Computed values

Ga2AsBi (space group #115), ε_biax = -2.25% in the (110) plane
functional: GGA-PBE
unit-cell parameter a: 4.300 Å
length of lattice vector c: 6.003 Å
density: 6.340 g/cm^3
nearest-neighbor distance averaged over all atoms: 2.582 Å
d_min(Bi–first shell): 2.709 Å
maximum first-shell bond length around bismuth: 2.709 Å

CaMnF4 (space group #140)
functional: GGA-PBE
unit-cell parameter a: 5.460 Å
length of lattice vector c: 10.81 Å
density: 3.526 g/cm^3
nearest-neighbor distance averaged over all atoms: 2.135 Å

Mn2NiAuSb2 (space group R3m), -0.5% biaxial strain in the (0001) plane
functional: GGA-PBE
unit-cell parameter a: 4.332 Å
length of lattice vector c: 21.75 Å
density: 8.582 g/cm^3
nearest-neighbor distance averaged over all atoms: 2.589 Å
d_min(Au–first shell): 2.710 Å
maximum first-shell bond length around gold: 2.851 Å

aluminium antimonide
functional: GGA-PBE
unit-cell parameter a: 6.225 Å
density: 4.096 g/cm^3
nearest-neighbor distance averaged over all atoms: 2.695 Å
expt.: a = 6.136 Å (zincblende, 298 K), density 4.26 g/cm³ (cubic, 298 K)

ordered CdSe0.75Te0.25 (space group #156), ε_biax = +1.2% in the (0001) plane
functional: GGA-PBE
unit-cell parameter a: 4.514 Å
length of lattice vector c: 14.43 Å
density: 5.309 g/cm^3
nearest-neighbor distance averaged over all atoms: 2.713 Å
d_min(Se–first shell): 2.688 Å
maximum first-shell bond length around selenium: 2.728 Å

HgMnTe2 (space group #115), ε_biax = -0.75% in the (001) plane
functional: GGA-PBE
unit-cell parameter a: 4.536 Å
length of lattice vector c: 6.482 Å
density: 6.360 g/cm^3
nearest-neighbor distance averaged over all atoms: 2.749 Å
d_min(Te–first shell): 2.707 Å
maximum first-shell bond length around tellurium: 2.872 Å

ordered Mg0.5Hg0.5Se (space group #6), ε_biax = -0.5% in the (001) plane
functional: GGA-PBEsol
unit-cell parameter a: 5.967 Å
lattice parameter b: 4.278 Å
length of lattice vector c: 12.87 Å
density: 5.806 g/cm^3
nearest-neighbor distance averaged over all atoms: 2.588 Å
d_min(Mg–first shell): 2.565 Å

NiSnO2Cl2, sheet, +1.5% uniaxial strain along a shortest lattice vector
functional: DFT-LDA
unit-cell parameter a: 3.384 Å
lattice parameter b: 3.955 Å
nearest-neighbor distance averaged over all atoms: 2.151 Å
thickness excluding van der Waals radii: 5.112 Å
d_min(O–first shell): 2.006 Å
maximum first-shell bond length around oxygen: 2.215 Å

Sn2AsI (space group #166), under 1.5 GPa pressure
functional: DFT-LDA
unit-cell parameter a: 4.190 Å
length of lattice vector c: 21.98 Å
density: 6.550 g/cm^3
nearest-neighbor distance averaged over all atoms: 2.940 Å
d_min(Sn–first shell): 2.832 Å
maximum first-shell bond length around tin: 2.832 Å

rhombohedral diantimony triselenide
functional: PBE+D3(BJ)
unit-cell parameter a: 4.025 Å
length of lattice vector c: 27.98 Å
density: 6.097 g/cm^3
nearest-neighbor distance averaged over all atoms: 2.836 Å
expt.: Sb2Se3 (R-3m): a = 4.02 Å (film, 15 nm, RHEED); Sb2Se3 (orthorhombic, Pnma): density 5.81 g/cm³

cubic lanthanum cobaltate, under 10 GPa pressure
functional: r²SCAN
unit-cell parameter a: 3.739 Å
density: 7.810 g/cm^3
nearest-neighbor distance averaged over all atoms: 2.024 Å
d_min(Co–first shell): 1.869 Å
maximum first-shell bond length around cobalt: 1.869 Å
volume change: -5.704 %
expt.: LaCoO3 (Pm-3m) at ambient pressure: a = 3.82 Å (diffraction); LaCoO3 (R-3c) at ambient pressure: density 7.28 g/cm³ (298 K, theoretical density from lattice constants)

LiCuZr4Sb6 (space group #121)
functional: GGA-PBEsol
unit-cell parameter a: 5.531 Å
length of lattice vector c: 17.07 Å
density: 7.413 g/cm^3
nearest-neighbor distance averaged over all atoms: 2.861 Å
d_min(Li–first shell): 2.765 Å
maximum first-shell bond length around lithium: 3.052 Å

ordered In0.875Ga0.125P0.5As0.5 (space group #25), ε_biax = -0.8% in the (001) plane
functional: GGA-PBE
unit-cell parameter a: 8.433 Å
lattice parameter b: 8.459 Å
length of lattice vector c: 6.065 Å
density: 4.978 g/cm^3
nearest-neighbor distance averaged over all atoms: 2.552 Å
d_min(As–first shell): 2.503 Å

W3MoS3Se5 (space group P3m1), -2% uniaxial strain along [11-20]
functional: PBE+D3(BJ)
unit-cell parameter a: 3.224 Å
length of lattice vector c: 25.14 Å
density: 8.457 g/cm^3
nearest-neighbor distance averaged over all atoms: 2.462 Å
d_min(Se–first shell): 2.516 Å
maximum first-shell bond length around selenium: 2.540 Å

germanium(II) telluride, two-dimensional structure
functional: r²SCAN
unit-cell parameter a: 4.185 Å
lattice parameter b: 4.495 Å
nearest-neighbor distance averaged over all atoms: 2.715 Å
thickness excluding van der Waals radii: 2.917 Å
d_min(Te–first shell): 2.715 Å
maximum first-shell bond length around tellurium: 3.369 Å

CdZnSSe (space group P3m1), +2.4% biaxial strain in the (0001) plane
functional: GGA-PBE
unit-cell parameter a: 4.219 Å
length of lattice vector c: 6.647 Å
density: 4.681 g/cm^3
nearest-neighbor distance averaged over all atoms: 2.462 Å
d_min(S–first shell): 2.359 Å
maximum first-shell bond length around sulfur: 2.577 Å